Calculated properties

cubic yttrium iridate (space group Fd3̄m) | r²SCAN+rVV10 | calculated density: 8.60 g/cm³ | energy relative to the most stable decomposition products: -29 meV atom⁻¹ | atomization energy per atom: 6.33 eV atom⁻¹ | total density of states (TDOS) at EF: 0.25 per eV per atom
cubic LuAg (space group Pm3̄m) | r2SCAN | average volume per atom: 22.2 Å^3/atom
monoclinic ordered Hf₀.₅Zr₀.₅O₂ (space group P2₁), V_{O}× center | r2SCAN | change in total cell magnetization due to one vacancy: 0.00 Bohr magnetons
δ′-strontium metasilicate, Nᵢ center | r²SCAN, against HSE06's band edges | donor transition level below the conduction band minimum: 4.63 eV | acceptor level above the VBM: 3.54 eV | distance of the deepest charge transition level from the closer band edge: 2.97 eV
A15 Mo₃Al (space group Pm3̄n) | r²SCAN with the RPA's correction | average vacancy-set energy with RPA correction: 3.36 eV
Na4OBr2 (space group I4/mmm), (001) surface | r2SCAN | surface energy γ: 0.18 J/m²
monoclinic Mo₂(PO₄)(P₂O₇) (space group C2) | r²SCAN+U | compression modulus: 80 GPa
wurtz-stannite Li₂CdSnS₄ | HSE06 | average volume per atom: 22.9 Å^3/atom [expt.: volume = 22.48 Å³/atom (296 K, diffraction)]
Sc6Ga2O (space group Fm-3m) | r²SCAN+rVV10 | average volume per atom: 18.4 Å^3/atom
rhombohedral silver bismuth sulfide (space group R3̄m) | HSE06 | computed minimum direct band gap: 1.84 eV | computed SOC-corrected band gap: 0.64 eV [expt.: AgBiS2 (cubic distorted rocksalt, Fm-3m): optical gap = 0.9 eV (bulk)]
hexagonal Nd₃AgSiS₇ (space group P6₃), (101̄0)-oriented surface | r²SCAN+rVV10 | surface energy γ: 0.82 J/m²
rhombohedral Li₂HfWO₆ (space group R3), V_{O}× center, in the oxygen-rich limit | r2SCAN | formation enthalpy: 6.37 eV